## Ba1 In2 Ir1 Pd1 (space group P4/nmm), (100) face, t_film = 7.0 Å
PET-OMat-S (machine-learned potential) results
γ_surf: 0.69 J m⁻²

## Ga1 In3 Se4 (space group R3m), Br dopant on a Se site (Br_Se) (site 3 of 4), sublattice concentration 1/16
r2SCAN+D3(BJ) results
unit cell dimension a: 3.985 Å
lattice parameter c: 49.97 Å
average distance from the dopant site to its 3 nearest neighbors: 2.749 Å
relative variation of the volume per atom: 1.280 %

## Fe7CoB4 (space group Amm2), Cr substituting for Fe (site 2 of 5), 1 in 21
hybrid DFT (HSE06) results
electronic density of states near the Fermi level (within about 0.4 eV): 0.284 states/eV per atom
electron spin polarization in an energy window around EF: -23.67 %
net spin magnetic moment per cell: 60.19 μB
largest on-site spin moment: 3.146 μB

## Cs1 Gd1 Te4 (space group P4/nbm), (100) face, t_film = 6.8 Å
PBEsol+U+SOC results
ionisation energy: 4.61 eV

## Mo6C2AsP (space group Amm2)
DFT (r2SCAN) results
theoretical density: 8.871 g cm⁻³
average distance from each atom to its closest neighbor: 2.183 Å
unit cell dimension a: 7.858 Å
b: 3.159 Å
lattice parameter c: 10.64 Å
As–neighbour distance averaged over the 8 closest atoms: 2.645 Å

## Ba2 In1 (space group Pnma), (100) face, t_film = 15.7 Å
SOGGA results
remark: doubtful: it includes the strain energy of another functional's geometry
γ_surf: 0.52 J m⁻²

## Au1 In2 Pd1, thin (110)-oriented layer, thickness ≈ 12 Å
DFT-PBEsol results
work function Φ: 4.50 eV

## Co1 Fe1 Ni3 (space group Cmcm), (001) face, t_film = 5.2 Å
HISS results
remark: doubtful: the cells may be in different spin or electronic states, so their differences needn't come from the stated change
net spin moment: 1.57 μB per atom

## Sn7 Y3 (space group Cmmm), (100) face, t_film = 8.7 Å
DFT-PBEsol results
work function Φ: 3.88 eV

## Ca2 Mg1 P3 Pt7 (space group I-4m2), neutral P monovacancy (V_P) (4-fold site), 26-atom supercell
hybrid DFT (HSE06) results
electronic density of states near the Fermi level (within about 0.4 eV): 0.242 states/eV per atom

## tungsten trioxide (WO3) (space group P-421m), Fe dopant on a W site (Fe_W), sublattice concentration 1/8
DFT (r2SCAN) results
net spin magnetic moment per cell: 4 μB
largest on-site spin moment: 1.851 μB

## SrLa3Zn2 (space group P4/mmm)
hybrid DFT (HSE06) results
electronic density of states near the Fermi level (within about 0.4 eV): 0.884 states/eV per atom

## Ca3 Cu3 Zn8 (space group C2/m)
v2-sregTM results
electronic density of states near the Fermi level (within about 0.4 eV): 0.425 states/eV per atom

## Br3 K1 Sr1 (space group Cmcm)
DFT-PBEsol results
directionally averaged hole effective mass (harmonic mean): 1.231 m_e
VRH shear modulus G: 5.94 GPa
VRH Young's modulus: 16.00 GPa
Hill-averaged Poisson ratio: 0.347
polycrystalline longitudinal elastic wave velocity vl: 2.679 km/s

## Ga5 Hf2 Mo1 (space group I4/mmm), neutral Ga monovacancy (V_Ga) (next to 8 Ga and 4 Hf), 32-atom cell, μi = μi(pure element)
DFT-PBEsol results
formation enthalpy: 0.58 eV

## Sb1 Se1 Zr1 (space group Immm), (100) face, t_film = 9.4 Å
DFT-PBEsol results
average distance from each atom to its closest neighbor: 2.678 Å
slab thickness d between the centres of the outermost atoms: 7.896 Å
shortest interatomic distance d_min: 2.496 Å

## Ba1 Ni3 (space group R-3m), (11-20) face, t_film = 6.1 Å
HISS results
remark: doubtful
work function Φ: 2.70 eV

## Na2MgSnSe4 (space group I-4), (100) surface, 17.2 Å film
HISS results
calculated bandgap: 2.84 eV

## Cd1 Mg1 S1 Se1 (space group Pm), Br dopant on a S site (Br_S) (next to 3 Cd and 1 Mg), sublattice concentration 1/8
PET-OMAD-S (machine-learned potential) results
substitution energy: 0.35 eV

## Ge7S3SeTe3 (space group P1), Cu substituting for Ge (next to 1 S and 2 Se), 1 in 14
DFT-PBEsol results
calculated E_gap (HOMO-LUMO): 0.000 eV

## Fe1 Ru1 Sc1 Zr1 (space group F-43m), (110) face, t_film = 8.9 Å
DFT (r2SCAN) results
net spin moment: 0.42 μB per atom

## Al8 Co2 Fe1 (space group Immm)
MACE-MPA-0 (machine-learned potential) results
remark: not the ground state
volume: 13.4 A^3/atom

## Al2 Co2 Si1 (space group P-3m1), In dopant on an Al site (In_Al), sublattice concentration 1/12
r2SCAN+rVV10 results
substitution energy: 1.23 eV

## B2 C1 S1 (space group I-42d)
MACE-MPA-0+D3(BJ) (machine-learned potential) results
remark: without LO-TO splitting
top zone-centre optical mode: 727 cm⁻¹

## Ni1 Zn6 (space group Cmcm), neutral Zn monovacancy (V_Zn) (next to 2 Ni and 7 Zn), 28-atom host supercell, Ni-rich regime
DFT (r2SCAN) results
formation enthalpy: 1.12 eV

## Bi1 O3 Sb1 (space group P21)
SevenNet-0 (machine-learned potential) results
VRH shear modulus G: 14.91 GPa
VRH Young's modulus: 36.97 GPa
maximum phonon frequency at Γ (simulation cell): 553.7 cm⁻¹
Hill-averaged Poisson ratio: 0.240
polycrystalline longitudinal elastic wave velocity vl: 2.438 km/s
polycrystalline transverse sound velocity: 1.426 km/s

## Cs2 Hg1 Sn1 Te4 (space group I-42m), Au dopant on a Hg site (Au_Hg), sublattice concentration 1/4
DFT-PBEsol results
remark: doubtful: the moment doesn't fit the electron count, so bands are partly filled on this k-mesh
calculated maximum bandgap in the neighbourhood of the Fermi energy: 0.313 eV
calculated E_gap (HOMO-LUMO): 0.000 eV

## LaMnF5 (space group C2/c)
M05-2X results
remark: not the ground state
calculated maximum bandgap in the neighbourhood of the Fermi energy: 8.894 eV
calculated E_gap (HOMO-LUMO): 8.894 eV
largest on-site spin moment: 4.644 μB

## arsenic telluride (As2Te3) (space group C2/m)
r2SCAN+D3(BJ) results
K0: 35 GPa
measured: As2Te3 (R-3m): bulk modulus 37 GPa (295 K, synchrotron powder XRD in a diamond anvil cell)

## S2 Ta3 (space group I4/mmm), neutral interstitial O (O_i), 25-atom cell, μi = μi(pure element)
HSE06+D3(BJ) results
remark: doubtful: it includes the strain energy of another functional's geometry
formation enthalpy: -1.60 eV

## Hf1 N1 Ti1 Zn1 (space group Cmcm)
r2SCAN+rVV10 results
electronic density of states near the Fermi level (within about 0.4 eV): 0.404 states/eV per atom

## antifluorite potassium polonide, (111) face, t_film = 4.8 Å
r2SCAN+D4 results
CBM depth below vacuum: 1.38 eV